Simulation summary

CrIr3 (space group Pm-3m, no. 221), +1.5% biaxial strain in the (110) plane, other dimensions held
functional: DFT-LDA
net magnetic moment μ: 0.28 Bohr magnetons per atom

FeF4 (space group Cmmm, no. 65), -0.75% uniaxial strain along [100]
functional: PBEsol+SOC
remark: not the ground state
net magnetic moment μ: 0.00 Bohr magnetons per atom

CuV2O6 (space group P-1)
functional: r2SCAN+rVV10
net magnetic moment μ: 0.11 Bohr magnetons per atom

CoSc3N (space group Pm-3m, no. 221)
functional: HSE06 hybrid DFT
net magnetic moment μ: 0.16 Bohr magnetons per atom

CrMn2Pd (space group Fm-3m, no. 225)
functional: r2SCAN+rVV10
net magnetic moment μ: 3.11 Bohr magnetons per atom

CoIrF6 (space group R-3, no. 148), at 3 GPa
functional: HSE06 hybrid DFT
net magnetic moment μ: 0.50 Bohr magnetons per atom

K2MnH5 (space group P4/mmm, no. 123)
functional: HSE06 hybrid DFT
remark: not the ground state
net magnetic moment μ: 0.00 Bohr magnetons per atom

TaMnS4 (space group P2/m)
functional: rVV10
net magnetic moment μ: 0.36 Bohr magnetons per atom

Cr4PdGaS8 (space group F-43m)
functional: DFT (PBEsol)
net magnetic moment μ: 0.78 Bohr magnetons per atom

Nd2O3 (space group C2/m, no. 12)
functional: mBEEF
net magnetic moment μ: 0.00 Bohr magnetons per atom

PtAsO2F6 (space group Cmmm, no. 65)
functional: HSE06+D3(BJ)
net magnetic moment μ: 0.10 Bohr magnetons per atom

Y3Co2Ga (space group P4/mmm, no. 123)
functional: DFT (PBEsol)
remark: doubtful
net magnetic moment μ: 0.15 Bohr magnetons per atom

CoPt3 (space group C2/m, no. 12)
functional: HSE12s
net magnetic moment μ: 0.89 Bohr magnetons per atom
measured: Co0.25Pt0.75 (Pm-3m): saturation moment per atom = 0.61 μB

YFeB2O6 (space group R-3, no. 148)
functional: HISS
remark: not the ground state
net magnetic moment μ: 0.50 Bohr magnetons per atom

tetragonal Fe2B (space group I4/mcm), at 8 GPa
functional: r2SCAN+rVV10
net magnetic moment μ: 1.51 Bohr magnetons per atom
measured: Fe2B (I4/mcm) at ambient pressure: saturation moment per atom = 1.27 μB (0 K, absolute saturation)

A15 Fe
functional: DFT (PBEsol)
net magnetic moment μ: 2.04 Bohr magnetons per atom
measured: Fe (bcc, Im-3m): saturation moment per atom = 2.219 μB

Fe2NiGa inverse Heusler alloy
functional: DFT-LDA
net magnetic moment μ: 1.09 Bohr magnetons per atom
measured: saturation moment per atom = 1.222 μB (inverse Heusler, Hg2CuTi type, SQUID magnetometry)

VGaF6 (space group R-3, no. 148), +0.75% biaxial strain in the (0001) plane
functional: HSE06 hybrid DFT
net magnetic moment μ: 0.25 Bohr magnetons per atom

Fe4Ir (space group I4/m, no. 87), +3% uniaxial strain along [110], other dimensions held
functional: HSE06 hybrid DFT
net magnetic moment μ: 2.63 Bohr magnetons per atom

L12 CrPt3 (space group Pm-3m)
functional: PBEsol+SOC
net magnetic moment μ: 0.66 Bohr magnetons per atom
measured: saturation moment per atom = 0.545 μB (Cu3Au type, 0 K, ordered state)

PtNi3O6 (space group R3, no. 146), +1% biaxial strain in the (0001) plane
functional: MVS
net magnetic moment μ: 0.00 Bohr magnetons per atom

Fe3Ni4Ga (space group P4/mmm, no. 123)
functional: DFT (PBEsol)
net magnetic moment μ: 1.20 Bohr magnetons per atom

Sr2Ag2NiO2Se2 (space group I4/mmm)
functional: AM05
net magnetic moment μ: 0.04 Bohr magnetons per atom

MnRh2Al3 (space group P4/mmm, no. 123), +2% biaxial strain in the (110) plane
functional: HSE06 hybrid DFT
net magnetic moment μ: 0.53 Bohr magnetons per atom